DFT results

When the dilute limit of Sc doping in Mo is calculated with DFT (r2SCAN), the heat of solution of Sc on Mo's site is -0.14 eV, the heat of solution of Sc on Mo's site at saturation is -0.14 eV and the change of volume by one atom of Sc on Mo's site is 2.7 Å³.
When CuAl2-type FeSn2 is calculated with DFT-PBEsol, the bulk modulus is 107 GPa.
We ran DFT (r2SCAN) on ZrGeO4 (space group I41/a) and found that its calculated least direct gap is 4.67 eV.
We ran DFT (r2SCAN) on NaLiAs2S4 (space group P1) and found that its magnetic moment is 0.00 μB/atom.
When a (100)-oriented surface of BiAlO3 (space group Pcca) is calculated with DFT (r2SCAN), the surface energy is 0.60 J/m2.
We ran DFT (r2SCAN) on Th6Mn23-type Y6Fe23 and found that its magnetic moment is 1.88 μB/atom. Experiment gives it a saturation moment per atom of 1.49 μB (Th6Mn23 type, bulk magnetization).
We ran r²SCAN+rVV10 on Y3Pd (space group Pnma) and found that its bulk modulus is 55 GPa.
We ran DFT (r2SCAN) on Ag5Al (space group C2/m) and found that its volume is 16.9 Å³/atom.
We ran DFT (r2SCAN) on Fe3Pd4 (space group C2/m) and found that its bulk modulus is 176 GPa.
When a (010)-oriented surface of TiSnO4 (space group Pmn21) is calculated with DFT (r2SCAN), the surface energy is 1.05 J/m2.
When a (031)-oriented surface of Ni8ZnSi2 (space group Immm) (nonmagnetic calculation) is calculated with DFT (r2SCAN), the surface energy is 2.27 J/m2.
We ran DFT (r2SCAN) on a (100)-oriented surface of ReCd11As24 (space group C222) and found that its surface energy is 0.54 J/m2.
When Bi3TeS2 (space group P-3m1) is calculated with r²SCAN+D4, the bulk modulus is 32 GPa.
When Cu2ZnSiSe2S2 (space group P1) is calculated with DFT (r2SCAN), the formation energy is -0.58 eV/atom.
We ran DFT (r2SCAN) on the (0001) surface of Ca3Pd7B2 (space group R-3m) and found that its work function is 2.66 eV.
When a (131)-oriented surface of CaLaGe3 (space group Cmcm) is calculated with DFT (r2SCAN), the work function is 3.58 eV.
When the (001) surface of Zn16Se15Br (space group Cm) is calculated with DFT (r2SCAN), the surface energy is 0.26 J/m2.
When a (20-1)-oriented surface of Y3FeGe3 (space group C2/m) is calculated with RPBE, the adsorption energy of N by RPBE is -0.34 eV.
We ran DFT (r2SCAN) on Fe8Co (space group R-3) and found that its shear modulus is 64 GPa and its Young's modulus is 172 GPa.
When a (001)-oriented surface of AgHg2GaSe4 (space group I-42m) is calculated with r²SCAN+rVV10, the surface energy is 0.26 J/m2.
We ran DFT-PBEsol on Ti5Sn5O14 (space group P1) and found that its bulk modulus is 58 GPa.
We ran r²SCAN+rVV10 on CBrF3 (space group P21) and found that its density is 2.95 g/cm³ and its cohesive energy is 3.81 eV/atom.
We ran r²SCAN+U on Sr15Cu8SnO24 (space group P1) and found that its shear modulus is 55 GPa and its Young's modulus is 141 GPa.
When a (213)-oriented surface of LaOsGe3 (space group I4mm) is calculated with DFT-PBEsol, the surface energy is 1.40 J/m2.
We ran r²SCAN+rVV10 on the (116) surface of MgBeSn2P4 (space group I-4) (remark: may be polar) and found that its surface energy is 1.05 J/m2.
We ran r²SCAN+rVV10 on Sr3NiZn2 (space group Pnma) and found that its calculated band gap is 0.00 eV.
When the (100) surface of Sr4Ca11CdO16 (space group I4/mmm) is calculated with DFT (r2SCAN), the surface energy is 0.68 J/m2.
We ran DFT (r2SCAN) on half-Heusler LiZnN and found that its calculated least direct gap is 1.05 eV. In experiments on LiZnN (F-43m), the band gap is 1.91 eV (at an unstated temperature).
When a (111)-oriented surface of TiNi6Ge (space group Fm-3m) (nonmagnetic calculation) is calculated with DFT (r2SCAN), the surface energy is 2.08 J/m2.
We ran hybrid DFT (HSE06) on Zn2TaN3 (space group Cmc21) and found that its magnetic moment is 0.00 μB/atom.
When Rb2MgBr4 (space group I4/mmm) is calculated with hybrid DFT (HSE06), the calculated least direct gap is 5.29 eV.
We ran hybrid DFT (HSE06) on KAuS (space group Cmcm) and found that its calculated least direct gap is 3.25 eV.